According to DFT-r2SCAN, PbSi2C2Sn (space group P3m1) has a density of states within about 0.2 eV of the Fermi level of 0.261 states/eV per atom.
According to DFT-PBEsol, Mo$_2$WSi$_6$ (space group No. 21) (-2.4% uniaxial strain along [001], other dimensions held) has an energy relative to the unstrained cell of 11.74 meV/atom and a uniaxial stress, positive in tension of -11.93 GPa.
According to DFT-r2SCAN, Co$_2$Mo (space group No. 227) has a net magnetic moment of 1.4 μB per atom.
According to DFT-PBEsol, trigonal trimagnesium diarsenide has a shear modulus (Hill average) of 29.24 GPa, a Young's modulus (Hill average) of 75.19 GPa, an elastic constant C11 of 105.5 GPa, an elastic constant C12 of 48.20 GPa and an elastic constant C13 of 31.87 GPa.
At the DFT (LDA) level, GaCo$_3$NbTa (space group No. 187) (-2.4% uniaxial strain along [0001]) shows a calculated band gap of 0.0 eV.
According to DFT-PBEsol, ordered PtSb$_{0.5}$As$_{0.5}$ (space group No. 187) (-1% biaxial strain in the (0001) plane) has a volume of 19 Å³ per atom.
According to DFT-PBE, ZnCuO$_2$ (space group No. 216) has a volume of 12 Å³ per atom.
At the DFT-PBEsol level, Al$_2$AgCo (space group No. 99) shows a density of 6.519 g/cm³, a mean distance to the nearest neighbour of 2.495 Å, a lattice constant a of 3.190 Å, a lattice constant c of 5.525 Å and a mean distance from the Ag site to its 14 nearest neighbours of 2.858 Å.
According to DFT-PBE, L10 AgAu (space group No. 123) (+0.5% biaxial strain in the (100) plane) has a density of states within about 0.2 eV of the Fermi level of 0.247 states/eV per atom, a mean Fermi velocity of 11.47 10⁵ m/s, an energy relative to the unstrained cell of 0.491 meV/atom and a mean in-plane stress, positive in tension of 0.922 GPa.
At the GFN1-xTB (tight binding) level, GeSi2N4 (space group Pm) (+2% biaxial strain in the (001) plane) shows a mean electron effective mass of 0.85 electron masses.
Experimentally, Si0.5Ge0.5 (diamond-type random alloy, Fd-3m) has a highest zone-centre phonon of 490 cm⁻¹ (film, 300 K, Raman scattering). According to DFT (LDA), 2H-Si$_{0.5}$Ge$_{0.5}$ (remark: without LO-TO splitting) has a highest zone-center phonon frequency of 409 cm⁻¹.
At the DFT-PBE level, VTiZr$_2$Si$_4$ (space group No. 47) (at 2.5 GPa) shows a density of states within about 0.2 eV of the Fermi level of 0.534 states/eV per atom.
According to DFT-r2SCAN, ReVS3Te (space group P3m1, #156) has a density of states within about 0.2 eV of the Fermi level of 0.703 states/eV per atom.
According to DFT-PBEsol, ordered Sn$_{0.375}$Si$_{0.625}$ (space group No. 35) (+1% uniaxial strain along [100]) has a longest distance from Si to its first shell of neighbours of 2.593 Å and a mean transverse strain of -0.230 %.
At the PBE+rVV10L level, RuTiPb$_2$O$_6$ (space group No. 87) shows a formation energy of -1.7 eV per atom.
According to PW91, NiLaSrO$_4$ (space group No. 63) has a formation energy of -2.5 eV per atom.